Simulation summary

Compound & Space group & System & Theory & Remark & Result & observed \\
\hline
rhombohedral As$_2$Te$_2$S & R$\bar{3}$m & (0001) facet & r2SCAN+rVV10 & - & E$_{vac}$ − E$_{VBM}$ 5.02 eV & - \\
monoclinic Ba$_2$La$_2$O$_5$ & P2$_1$/c & (30$\bar{2}$) facet & r2SCAN & - & surface energy 0.83 J/m^2 & - \\
tetragonal K$_2$AlF$_5$ & P4/mmm & - & DD-RSH-CAM & - & calculated smallest vertical gap relative to the band gap E$_g$, both from DD-RSH-CAM 0.04 eV & - \\
antiperovskite Mn$_3$ZnN & - & - & r2SCAN & the magnetic order is undecided & net magnetization 0.00 T; abs(P(E$_F$)) 0.00 %; energy of the lowest non-ferromagnetic order relative to the ferromagnetic state -1 meV per magnetic atom & - \\
tetragonal Nb$_4$Fe$_4$Si$_7$ & I4/mmm & - & r2SCAN, with independent particles & - & k$_{film}$(365 nm) 2.27; film refractive index at 365 nm 2.98 & - \\
cubic Ca$_3$Al$_2$Ge$_3$O$_{12}$ & Ia$\bar{3}$d & - & r2SCANh & - & clamped-ion dielectric permittivity ε(∞) 3.19; lowest zone-center optical phonon frequency 139 cm-1; highest phonon frequency at Γ with the non-analytical term correction 860 cm-1 & - \\
tetragonal Ag$_2$FeSnTe$_4$ & I$\bar{4}$2m & - & r2SCAN & - & shear modulus 14 GPa; Young's modulus E 39 GPa & - \\
trigonal ZrSn$_2$O$_6$ & P$\bar{3}$1m & - & HSE06 & - & calculated min. direct gap 5.02 eV; calculated electronic band gap E$_g$ with SOC included 5.02 eV & - \\
monoclinic La$_3$ZnGaGe$_4$ & Cm & - & r2SCAN & - & mass density 6.65 g cm⁻³; energy relative to the most stable decomposition products 15 meV/atom; cohesive energy of the solid 4.32 eV/atom; D(E$_F$) 0.20 per eV per atom & - \\
cubic Ni$_2$SiO$_4$ & Fd$\bar{3}$m & - & Meep, on r2SCAN+U with the gap of HSE06 & - & WGP extinction ratio at 193 nm 13.7 dB; transmission of the wire grid at 193 nm 47 % & - \\
Rh4Pd5 & I4/mmm & (411) surface & r2SCAN & - & WF 4.97 eV & - \\
perovskite GdScO$_3$ & - & - & Boltzmann equation in r2SCAN & - & r2SCAN BTE coherent share of κ$_{lat}$ at 300 K 10.83 %; average frequency-normalised phonon linewidth at 300 K (Boltzmann transport, r2SCAN) 2.90 % & - \\
hexagonal GdZrB$_4$ & P6/mmm & (0001) facet & r2SCAN & - & surface energy 2.48 J/m^2 & - \\
cubic Fe$_7$InN$_2$ & Fm$\bar{3}$m & (100) facet & r2SCAN & - & surface energy 1.45 J/m^2 & - \\
hexagonal CrAs & P6$_3$/mmc & (20$\bar{2}$3) facet & r2SCAN & - & WF 4.56 eV & - \\
orthorhombic RbAuS & Cmcm & - & r2SCAN+rVV10 & - & magnetic moment per atom 0.00 Bohr magnetons per atom & - \\
Eu2AsI & R-3m & - & r2SCAN & - & site magnetic moment (max.) 6.85 μ_B; net magnetization 1.22 T; energy of the lowest non-ferromagnetic order relative to the ferromagnetic state 5 meV per magnetic atom & - \\
cubic Y$_2$AgHg & Fm$\bar{3}$m & - & r2SCAN & - & formation energy -0.46 eV/atom & - \\
orthorhombic Ca2Si & Pnma & (011) surface & r2SCAN & - & surface energy 0.80 J/m^2 & - \\
monoclinic Zn$_2$Sn$_2$AsP$_3$ & C2 & - & r2SCAN & - & static dielectric constant ε$_0$ 13.4 & - \\
Li4V3OF11 & P1 & - & r2SCAN+U & - & atomic volume 10.5 Å^3/atom & - \\
orthorhombic ScHf$_3$N$_4$ & Cmmm & (021) facet & r2SCAN & - & surface energy 1.66 J/m^2 & - \\
Ti2SnO6 & P-421m & - & r2SCANh & - & formation energy -2.83 eV/atom & - \\
monoclinic Cs$_2$Sb$_3$Te$_6$ & C2/m & temperature: 300 & PET-OMAD, anharmonic (SCPH), on a structure that the potential relaxed and DFT didn't & - & static ω$_{min}$ in the supercell (SCPH, ML potential, T = 300 K) 10 cm-1; SCPH static frequency of the lowest cell-doubling phonon at 300 K with an MLIP 10 cm-1; degree of anharmonicity at 300 K with zero-point vibrations included (SCPH, ML potential) 0.36; SCPH phonon free energy at 300 K using a machine learning interatomic potential -86.8 meV/atom; temperature above which the structure is dynamically stable by SCPH with a machine-learning interatomic potential 0.0 K; σ^A (300 K, SCPH, MLIP, no zero-point motion) 0.35 & - \\
hexagonal CrI$_3$ & P6$_3$/mcm & - & r2SCAN+U+rVV10 & - & atomic volume 35.5 Å^3/atom & - \\
cubic Y$_3$MgC & Pm$\bar{3}$m & - & r2SCAN, from the Fermi surface & - & average Drude plasma frequency 2.11 eV & - \\
tetragonal MgZr$_4$N$_5$ & I4/m & (001) facet & r2SCAN & - & surface energy 1.57 J/m^2 & - \\
orthorhombic RbAs & P2$_1$2$_1$2$_1$ & - & HSE06 & - & atomic volume 35.5 Å^3/atom & volume = 34.27 Å³/atom (diffraction) \\
monoclinic Bi$_3$Te$_2$Se$_2$ & C2/m & (101) facet & r2SCAN+rVV10 & - & WF 3.99 eV & - \\
tetragonal CaPdBi$_2$ & P4/nmm & temperature: 300 & PET-OMAD, anharmonic (SCPH), on a structure that the potential relaxed and DFT didn't & - & static ω$_{min}$ in the supercell (SCPH, ML potential, T = 300 K) 19 cm-1; SCPH static frequency of the lowest cell-doubling phonon at 300 K with an MLIP 19 cm-1; degree of anharmonicity at 300 K with zero-point vibrations included (SCPH, ML potential) 0.30; SCPH phonon free energy at 300 K using a machine learning interatomic potential -69.2 meV/atom; temperature above which the structure is dynamically stable by SCPH with a machine-learning interatomic potential 0.0 K; σ^A (300 K, SCPH, MLIP, no zero-point motion) 0.30 & - \\
trigonal AlSiO$_3$ & P$\bar{3}$1m & - & r2SCAN & - & atomic volume 11.3 Å^3/atom & - \\
tetragonal CuBe$_2$GaSe$_4$ & I$\bar{4}$ & (101) facet & r2SCAN+rVV10 & - & surface energy 0.89 J/m^2 & - \\